Simulation summary

We ran DFT (PBE) on ordered In0.5Ga0.5Sb (P3m1, no. 156) and found that its average volume per atom is 33.2 Å³/atom.

We ran DFT (r2SCAN) on Pb4C3Ge (Amm2, no. 38) and found that its formation energy from the elements is 1.23 eV atom⁻¹.

We ran DFT (PBE) on Al3BN4 (P-43m, no. 215) ((001)-plane biaxial strain: +1.2%) and found that its ε_∞ (isotropic average) is 4.862, its isotropically averaged refractive index n(λ → ∞) is 2.205 and its birefringence (n_e − n_o) is 0.000.

When CdZnTiSe4 (I-4) is calculated with DFT (PBEsol), the cell parameter a is 5.568 Å, the c-axis length is 11.36 Å, the density is 5.107 g/cc, the average nearest-neighbor distance is 2.441 Å, the d_min(Se–first shell) is 2.398 Å and the longest center-to-vertex distance in the Se coordination polyhedron is 2.632 Å.

We ran DFT (PBE) on Hf3LaBaLiO9 (P3m1, no. 156) and found that its formation energy from the elements is -3.25 eV atom⁻¹.

When tetragonal perovskite PTO ([100] axis strained uniaxially by -1.5%) is calculated with DFT (PBE), the frequency of the lowest Γ-point optical mode (negative values denote imaginary frequencies) is 93.29 cm^-1.

We ran PET-OMAD-S (machine-learned potential) on HgPbSSe (R3m, no. 160) and found that its average volume per atom is 31.0 Å³/atom.

When Al6NbTi (Cmmm, no. 65) ([100] axis strained uniaxially by -0.5%) is calculated with DFT (r2SCAN), the average volume per atom is 15.7 Å³/atom.

When CuZnMg (Imma, no. 74) ([100] axis strained uniaxially by +2.4%) is calculated with PBE+D3(BJ) (remark: doubtful), the strain energy is 4.459 meV atom⁻¹.

We ran DFT (LDA) on SnGe (I-4m2) (+1% biaxial strain in the (110) plane) and found that its density of electronic states g(E) within roughly 0.2 eV on either side of the Fermi level is 0.417 states/eV per atom, its mean Fermi speed is 12.76 10⁵ m/s, its strain energy is 1.959 meV atom⁻¹ and its average in-plane normal stress (+ tensile, − compressive) is 1.280 GPa.

We ran DFT (PBEsol) on Ga2InN2Sb (P3m1, no. 156) and found that its density of electronic states g(E) within roughly 0.2 eV on either side of the Fermi level is 0.213 states/eV per atom.

When Co3Zr3GeSi2 (P-6, no. 174) is calculated with SevenNet-l3i5 (machine-learned potential) (remark: without LO-TO splitting), the ω_max(Γ) is 365 cm^-1.

We ran DFT (LDA) on elpasolite cesium sodium lanthanum chloride and found that its ε_∞ (isotropic average) is 2.834, its isotropically averaged refractive index n(λ → ∞) is 1.683 and its birefringence (n_e − n_o) is 0.000.

We ran HSE06@PBE on monoclinic LiYO2 (P21/c) (-1.2% biaxial strain in the (001) plane) and found that its calculated minimum direct band gap is 5.791 eV.

We ran DFT (PBEsol) on AlIn5N6 (Cm, no. 8) and found that its average volume per atom is 14.6 Å³/atom.

When CuSbSe2 (copper antimony diselenide) (R-3m, no. 166) is calculated with HSE03, the calculated E_gap is 0.00 eV. In the lab, CuSbSe2 (Pnma) shows an optical gap of 1.05 eV.

When YVCoAu (Amm2) is calculated with DFT (PBE), the average volume per atom is 19.3 Å³/atom.

When Ni7FeMn6 (P4/mmm, no. 123) ((001)-plane biaxial strain: -3%) is calculated with MEAM (force field) (remark: doubtful: it relaxed to a cell whose proportions differ from the given one's by over 8%), the strain energy is 4.511 meV atom⁻¹ and the average in-plane normal stress (+ tensile, − compressive) is -0.851 GPa.

When ordered PbHf0.5Ti0.5O3 (Imm2, no. 44) is calculated with GW (G₀W₀@PBE), the calculated E_gap is 3.82 eV.

We ran optB88-vdW on Co6Ta7 μ phase (shear strain of +2.25% between the [0001] and [11-20] directions) and found that its density of electronic states g(E) within roughly 0.4 eV on either side of the Fermi level is 1.012 states/eV per atom.

We ran SevenNet-l3i5 (machine-learned potential) on LiOH (lithium hydroxide) (R3m, no. 160) ([0001] axis strained uniaxially by -3%) and found that its average volume per atom is 8.0 Å³/atom. Measurements on unstrained LiOH (P4/nmm) find a volume of 9.08 Å³/atom (diffraction).

We ran DFT (LDA) on ScK3Cl6 (Fm-3m, no. 225) (remark: doubtful) and found that its orientationally averaged effective hole mass (harmonic average) is 2.132 m₀.

We ran CHGNet 0.3.0 (machine-learned potential) on h-scandium nitride and found that its average volume per atom is 13.5 Å³/atom. In the lab, ScN (Fm-3m) shows a volume of 10.94 Å³/atom (diffraction).

We ran PBE+D3(BJ) on BiSb (bismuth antimonide) (Fm-3m, no. 225) and found that its modulus of rigidity (Hill average) is 28.34 GPa, its VRH Young's modulus is 72.90 GPa and its energy relative to the R3m phase is 30.65 meV atom⁻¹.

When a sheet of InGaSSe is calculated with PBE+D4, the ionisation energy is 5.75 eV.

When La2O3 (P6/mmm) is calculated with DFT (PBE), the average volume per atom is 23.3 Å³/atom. Experimentally, La2O3 (Ia-3) has a volume of 18.62 Å³/atom (diffraction).

When Al3GdC3 (P63/mmc, no. 194) is calculated with PBE+U, the net spin moment is 1.00 μB/atom.

When VMgAsO6 (Cm, no. 8) is calculated with DFT (PBEsol) (remark: doubtful), the orientationally averaged effective hole mass (harmonic average) is 5.626 m₀.

We ran DFT (r2SCAN) on Sn2C3Si3 (Pm) and found that its ⟨d⟩ from the C site to its 4 NNs is 1.988 Å.

We ran DFT (PBEsol) on Sn2Cu3Ag3 (Pmm2, no. 25) ((100)-plane biaxial strain: +1.5%) (remark: doubtful) and found that its strain energy is 3.483 meV atom⁻¹.

When Al4Co2MoTi (Pmm2, no. 25) is calculated with DFT (PBE), the average volume per atom is 14.2 Å³/atom.

When Mn2RhCoGe2 (P-6m2) is calculated with optB88-vdW, the calculated E_gap is 0.00 eV.